How well do first-principles methods describe Eu3Ga2P4 (C2/c)?

Volume: calculated: PBE+U 24.62 Å³/atom; DFT-r2SCAN 23.54 Å³/atom | experiment: 24.00 Å³/atom (90 K, diffraction)